Computed values

PtNiRu₂ in C2/m, #12 by LAK (remark: doubtful: it includes the strain energy of another functional's geometry) => ΔE_f 0.15 eV/atom
W₃CrO₁₂ in Pmmm, #47 by MACE-MPA-0 (machine-learned potential) => lowest q = 0 optical phonon frequency ν_opt (minus sign if imaginary) -464.6 cm^-1
Fe6PtNi in P4/mmm, -0.75% biaxial strain in the (110) plane by EAM (force field) (remark: doubtful: it relaxed to a cell whose proportions differ from the given one's by over 8%) => average volume per atom 11.5 Å3/atom
NbW₃Se₈ in Pmm2, #25, uniaxial [100] strain of -1% by r2SCAN+D3(BJ) => lattice constant a 3.306 angstrom, cell parameter along the b axis 12.96 angstrom, unit-cell edge length c 5.799 angstrom, crystal density 8.533 g/cm3, mean nearest-neighbour distance 2.534 angstrom, minimum distance from Se to its nearest neighbors 2.525 angstrom
β-cristobalite-type GeO2 in I-42d by PET-MAD-S 1.6+D3(BJ) (machine-learned potential) => average volume per atom 15.6 Å3/atom; vs experiment: GeO2 (P42/mnm): volume = 9.26 Å³/atom (diffraction)
ScGe₂SbS₅ in P3m1, #156 by GLLB-SC => hole effective mass (harmonic mean over directions) 0.700 mₑ
ZrCu₂Au in Fm3̄m, #225 by MACE-MPA-0 (machine-learned potential) => ΔE_f -0.27 eV/atom
MgZn₂Se₃ in Imm2, #44 by DFT (LDA) => hole effective mass (harmonic mean over directions) 0.294 mₑ, modulus of rigidity (Hill average) 23.55 GPa, E_VRH 62.89 GPa, Hill-averaged Poisson ratio 0.335, polycrystalline longitudinal elastic wave velocity v_l 4.480 km s⁻¹